Calculated properties

Task: estimate the DFT (PBEsol) result for B3AlP4 in P3m1.
Answer: B_0 127 GPa

Task: estimate the DFT (PBEsol) result for GaAl2N3 in No. 139.
Answer: B_0 253 GPa

Task: estimate the DFT (PBE) result for rocksalt silver bromide.
Answer: B_0 41 GPa
Experiment gives AgBr (Fm-3m) a bulk modulus of 40.6 GPa (rock salt, single crystal, from stiffness constants).

Task: estimate the PET-OMAD-S (machine-learned potential) result for LiPd in No. 187.
Answer: B_0 92 GPa

Q: What does DFT (PBEsol) give for AlB3N4 in No. 8?
A: The B_0 is 308 GPa.

Q: What does PET-OMAD-S (machine-learned potential) give for Be4SeS3 in P-43m?
A: The B_0 is 88 GPa.

Task: estimate the DFT (PBEsol) result for Cs2HF in No. 123.
Answer: B_0 17 GPa

Q: What does DFT (PBEsol) give for ZrWC in No. 156?
A: The B_0 is 231 GPa.

Task: estimate the DFT (PBEsol) result for half-Heusler TiCoSb in F-43m.
Answer: B_0 157 GPa

Task: estimate the DFT (PBEsol) result for AlBAs2 in No. 115 (under biaxial strain of +1% in the (001) plane).
Answer: B_0 91 GPa

Task: estimate the PET-OMAD-S (machine-learned potential) result for InN (indium nitride).
Answer: B_0 129 GPa
Experimentally, InN (P63mc) has a bulk modulus of 125.5 GPa (wurtzite, fitted with unusually high pressure derivative 12.7, angle-dispersive X-ray diffraction).

Q: What does DFT (PBEsol) give for hcp rhenium in No. 194?
A: The B_0 is 402 GPa.
Measurements on it find a bulk modulus of 372 GPa (298 K, isothermal).

Q: What does DFT (PBEsol) give for zincblende cadmium sulphide (under biaxial strain of -0.75% in the (111) plane)?
A: The B_0 is 64 GPa.
In experiments on unstrained CdS (P63mc), the bulk modulus is 59 GPa.

Task: estimate the DFT (PBEsol) result for chalcopyrite Ga2PAs in I-42d (remark: doubtful: the result may have an error that comes from the set-up or the analysis).
Answer: B_0 69 GPa

Q: What does DFT (PBEsol) give for ZrWN in No. 129?
A: The B_0 is 182 GPa.

Task: estimate the DFT (PBEsol) result for GaBAs2 in P-4m2.
Answer: B_0 97 GPa

Task: estimate the DFT (PBEsol) result for Ti2CAs in No. 166.
Answer: B_0 172 GPa

Q: What does DFT (PBEsol) give for ordered Al0.75In0.25Sb in No. 215?
A: The B_0 is 51 GPa.

Q: What does DFT (LDA) give for galena (PbS) in Fm-3m (at 2 GPa)?
A: The B_0 is 74 GPa.
Experiment gives PbS (Fm-3m) at ambient pressure a bulk modulus of 52.9 GPa.

Task: estimate the DFT (PBEsol) result for MgHgS2 in P-4m2 (+2% biaxial strain in the (001) plane).
Answer: B_0 55 GPa

Q: What does DFT (PBEsol) give for Be2C (beryllium carbide) in No. 225 (under biaxial strain of -0.8% in the (001) plane)?
A: The B_0 is 219 GPa.

Task: estimate the DFT (PBEsol) result for NaCl-type strontium selenide (+2.25% shear deformation between [001] and [110]).
Answer: B_0 46 GPa
Experiment gives unstrained SrSe (Fm-3m) a bulk modulus of 45.2 GPa (powder).

Task: estimate the PET-OMAD-S (machine-learned potential) result for ZrGeC2 in No. 156.
Answer: B_0 148 GPa

Task: estimate the DFT (PBEsol) result for tetragonal PTO in No. 99 (under biaxial strain of -2% in the (001) plane).
Answer: B_0 74 GPa
When unstrained PbTiO3 (P4mm) is measured, the bulk modulus is 81.56 GPa.